Simulation summary

Compound, Space group, System, experiment, Method, Calculated smallest direct gap [eV]
3R-MoS2, "R3m, No. 160", "atomically thin sheet, 2 ML", -, HSE06@PBE, 2.219
lanthanum yttrium oxide (LaYO3), "P3m1, No. 156", -, -, MS2, 4.700
WMoO4, Cm, "sheet, 3 layers", -, PBE, 1.506
indium arsenide (InAs), -, "film, in (110) orientation,, thickness ≈ 11 Å, P substituted for the outermost As", -, HSE06, 1.312
HfSiC2(11-20) surface, "P3m1, No. 156", t_film = 6.6 Å, -, PBEsol, 1.130
ordered InAs0.5Sb0.5(100) surface, "Pmn21, No. 31", t_film = 4.5 Å, "InAs0.5Sb0.5 (alloy, zinc blende, F-43m): band gap = 0.11 eV (film, 5 K, magneto-infrared transmission)", PBE+D3(BJ), 1.435
2H-AlN(10-10) surface, -, t_film = 10.7 Å, bulk AlN (P63mc): band gap = 6.19 eV (7 K), PBE+D3, 2.857
tungsten molybdenum silicide (W2MoSi6), "C222, No. 21", -, -, HSEsol, 1.030
Sn5S7Se3, Cm, -, -, optB88-vdW, 0.986
lead cadmium sulfide (PbCdS2), "R-3m, No. 166", "(10-10) slab, t_film = 3.5 Å", -, PBE0@PBE, 2.256
scheelite-type CaZnF4(001) surface, -, t_film = 8.4 Å, -, LDA, 4.770
MgZnSe2, P63mc, -, -, HSE06, 2.620